DFT results

K2NiF4-type NiRb2F4, 120° spiral spin structure by WC → net magnetic moment 0.0 μB per atom
tetragonal AlGaFe (I4mm), under an applied pressure of 6 GPa by PBE0 → theoretical band gap 1.8 eV
AuCl3 (P21/c), -0.5% biaxial strain in the (001) plane by HSE06+D3 → volume 28 Å³ per atom [experiment: unstrained AuCl3 (P21/c): volume 26.81 Å³/atom (diffraction)]
tetragonal ordered Ga0.2Al0.8Sb0.4As0.6 (I-4m2) by MACE-MPA-0 (machine-learned potential) → bulk modulus 65 GPa
rhombohedral Bi2PbS4 (R-3m) by DFT-HSE06 (remark: doubtful: it includes the strain energy of another functional's geometry) → formation energy -0.4 eV per atom
trigonal Zn2Cu2Mg3P4 (P-3m1) by AM05 → density of states within about 0.4 eV of the Fermi level 0.065 states/eV per atom
orthorhombic Mo6W5Nb (Immm) by DFT-PBEsol → density of states within about 0.4 eV of the Fermi level 0.504 states/eV per atom
SnHBr3 (P63) by r²SCAN+D3(BJ) (remark: without LO-TO splitting) → highest zone-center phonon frequency 1986 cm⁻¹
triclinic ordered Cu2HgSi0.5Ge0.5S2Se2 (P1), under an applied pressure of 4 GPa by DFT-PBEsol (remark: doubtful: the gap is so narrow that the bands may be crossed or inverted) → theoretical smallest direct gap 0.118 eV
monoclinic SnInFe10 (C2/m) by DFT-r2SCAN → net magnetic moment 2.2 μB per atom
tetragonal Ga2CuPtSr (P4/nmm) by r²SCAN+D3(BJ)-ATM (remark: doubtful) → density of states within about 0.2 eV of the Fermi level 0.468 states/eV per atom
Sc4RhCu2Pb (R-3m) by DFT-r2SCAN → theoretical band gap 0.0 eV
tetragonal Mo7Ta (P4/mmm), -2.4% uniaxial strain parallel to [110] by EAM (force field) → energy relative to the unstrained cell 9.635 meV/atom, uniaxial stress, positive in tension -8.043 GPa
TaS2, sheet, +1.2% uniaxial strain in its plane, at right angles to a shortest lattice vector by DFT (LDA) → work function 6.2 eV
tetragonal Ir2Mo5Ni (P-4m2) by MS1 (remark: doubtful: it includes the strain energy of another functional's geometry) → formation energy 0.0 eV per atom
triclinic C3H6N8 (P-1), under an applied pressure of 3 GPa by DSH → theoretical band gap 6.6 eV
ZrSi2O6 (C222), at 5 GPa by PET-OMat-S (machine-learned potential) → volume 17 Å³ per atom
RbB3S5 (P1) by PET-OMat-S (machine-learned potential) → volume 23 Å³ per atom
monoclinic Mg6S5Se (C2/m) by DFT-PBEsol (remark: doubtful) → mean electron effective mass 0.33 electron masses
hexagonal Ga2SrAs2 (P6_3/mmc) by DFT-PBEsol (remark: without LO-TO splitting) → highest zone-center phonon frequency 268 cm⁻¹
monoclinic Y4SeS4 (C2/m) by PET-MAD-S 1.6 (machine-learned potential) → lowest optical phonon at the zone centre (negative if imaginary) 81.92 cm⁻¹
trigonal ZrNbSTe3 (P3m1) by DFT-HSE06 (remark: doubtful: it includes the strain energy of another functional's geometry) → formation energy -0.8 eV per atom
cubic VRbBr6 (F-43m) by PET-OMat-S (machine-learned potential) → bulk modulus 5 GPa
monoclinic Mo2Nb2Ti3 (C2/m) by MACE-MPA-0 (machine-learned potential) → formation energy -0.1 eV per atom
rhombohedral PbPdBr6 (R-3m) by r²SCAN+rVV10 → hole mass (harmonic mean over directions) 0.404 m_e
rhombohedral InAu5 (R32) by DFT-r2SCAN → density of states within about 0.2 eV of the Fermi level 0.279 states/eV per atom
LaCuAg3Si2 (Amm2), +3% biaxial strain in the (001) plane by OFR2 → density of states within about 0.2 eV of the Fermi level 0.360 states/eV per atom
AgAu5In4Sb4 (P-1), at 1.5 GPa by BEEF-vdW → theoretical band gap 0.0 eV
Y3Ru2Al (P4/mmm), on the lattice of Y3Ru2In by PET-OMat-S (machine-learned potential) → bulk modulus 70 GPa
cubic Al3U (Pm-3m), +0.75% uniaxial strain parallel to [001] by DFT (LDA) (remark: not the ground state) → density of states within about 0.2 eV of the Fermi level 1.586 states/eV per atom, spin polarisation near the Fermi level 36.82 %, largest spin moment on one atom 1.646 μB
MgCdHg2Se4 (I-42m), +3% biaxial strain in the (110) plane by DFT-HSE06 → strain normal to the (110) plane -2.593 %
Fe2Co2Al3Si (P4/mmm), P4/mmm order with 17% unlike pairs by DFT-PBEsol → density of states within about 0.4 eV of the Fermi level 0.772 states/eV per atom, spin polarisation near the Fermi level -30.43 %, largest spin moment on one atom 0.463 μB, energy relative to the P4/mmm order with 8% unlike pairs 32.21 meV/atom